Simulation summary

compound & symmetry & case & theory & result & experimental value \\
\hline
(1 0 1)-oriented CaNi$_{4}$As$_{3}$ surface & #62 & NM calculation & r2SCAN & surface energy 0.91 J/m2 & - \\
BaAs2 & Pc & - & r²SCAN+rVV10 & shear modulus 21 GPa; Young's modulus 53 GPa & - \\
HfNb$_{2}$H$_{4}$ & #88 & - & PBEsol & calculated band gap 0.00 eV & - \\
(3 1 0)-oriented La$_{3}$Au$_{3}$Bi$_{4}$ surface & #220 & - & r2SCAN & surface energy 0.85 J/m2 & - \\
spinel MnFe$_{2}$O$_{4}$ & - & element: Fe & PBEsol+U+V & mean U by linear response 5.79 eV; mean V to the ligands by linear response 0.88 eV; d share of the valence-band top by PBEsol+U+V 17 % & - \\
monoclinic NiP$_{2}$ & - & - & HSE06 & formation energy -0.50 eV/atom & formation enthalpy = -129 kJ/mol, or -0.4457 eV/atom (powder, thermochemical tables) \\
half-Heusler ThRhSb & - & - & HSE06 & calculated band gap 1.18 eV & - \\
MnRhGe & #46 & - & r2SCAN & largest atomic moment 3.94 μB; size of the spin polarisation at Fermi level 35 %; lead of parallel spins over the best other order 51.1 meV per magnetic atom & - \\
MnRu$_{2}$Al$_{3}$ & #123 & - & r2SCAN & volume 13.7 Å³/atom & - \\
(0 0 1)-oriented AcBi$_{3}$S$_{6}$ surface & #11 & - & r²SCAN+rVV10 & surface energy 0.45 J/m2 & - \\
CrFe$_{3}$ & #221 & - & OFR2 & volume 10.8 Å³/atom & - \\
Ba$_{2}$V$_{2}$O$_{7}$ & #2 & - & r2SCAN & bulk modulus 47 GPa & - \\
beta-ZnMoO$_{4}$ & - & - & HSE06 & calculated least direct gap 3.57 eV & band gap = 3.22 eV (wolframite) \\
Ra3CrS5 & P63/mcm & - & r2SCAN & largest atomic moment 2.74 μB; magnetisation 0.00 T; size of the spin polarisation at Fermi level 0.00 %; lead of parallel spins over the best other order -30 meV per magnetic atom & - \\
As$_{4}$S$_{4}$ & #15 & - & r²SCAN+rVV10 & density 3.55 g/cm³; energy above competing phases -7 meV/atom; cohesive energy 3.22 eV/atom & As4S4 (α, P21/c): density = 3.5 g/cm³ (298 K) \\
RbSbO$_{2}$ & #15 & - & r2SCAN & shear modulus 15 GPa; Young's modulus 39 GPa & - \\
RbNaCdO$_{2}$ & #12 & - & HSE06 & calculated least direct gap 2.55 eV & - \\
MgSnP$_{2}$ & #122 & - & derived from the RPA on formation and cohesion (on r²SCAN's orbitals) & heat of formation per weight by the RPA 0.851 kJ/g & - \\
4H-BaMnO3 & P63/mmc & - & HSE06 & largest atomic moment 2.57 μB; magnetisation 0.00 T; lead of parallel spins over the best other order -63 meV per magnetic atom & BaMnO3 (P63cm): ordered moment = 1.31 μB (for Mn, at 1.7 K, by neutron diffraction, on a powder) \\
K$_{3}$YSb$_{2}$O$_{6}$ & #164 & - & r2SCAN & bulk modulus 45 GPa & - \\
BeAl2SiN4 & I-42m & - & derived from the RPA on the volume (on r²SCAN's orbitals) & density by the RPA 3.217 g/cm³ & - \\
LaAgNb$_{2}$O$_{7}$ & #119 & - & r2SCAN & density 5.58 g/cm³; energy above competing phases 54 meV/atom; cohesive energy 6.36 eV/atom & - \\
LiGe$_{3}$SbTe$_{5}$ & #160 & - & HSE06, with r²SCAN's spin-orbit correction & calculated band gap in the cell 0.47 eV & - \\
(0 1 1)-oriented Mn$_{3}$Fe surface & #47 & - & r2SCAN & surface energy 2.17 J/m2 & - \\
Sr$_{2}$NdRuO$_{6}$ & #7 & - & r2SCAN & volume 14.3 Å³/atom & - \\
Ba$_{2}$ZnAs$_{2}$ & #72 & - & HSE06 & calculated least direct gap 1.36 eV; calculated band gap with spin-orbit coupling 1.14 eV & - \\
Ca(SCN)$_{2}$ & #15 & - & HSE06 & calculated least direct gap 4.76 eV & - \\
SrZnAsF & #129 & - & HSE06 & calculated band gap 1.51 eV & - \\
(01-12)-oriented Fe$_{4}$CoAl surface & #156 & - & r2SCAN & surface energy 2.35 J/m2 & - \\
AgIn$_{3}$As$_{2}$Se$_{2}$ & #115 & - & the RPA on the volume (on r²SCAN's orbitals) & volume by the RPA 28.02 Å³ per atom & - \\
Na2S & P63/mmc & - & r2SCAN & bulk modulus 31 GPa & Na2S (antifluorite, Fm-3m): bulk modulus = 49.4 GPa (isothermal, literature value used as model input) \\
Fe$_{2}$WO$_{6}$ & #136 & - & r²SCAN+U & volume 10.7 Å³/atom & Fe2WO6 (Pbcn): volume = 10.59 Å³/atom (diffraction) \\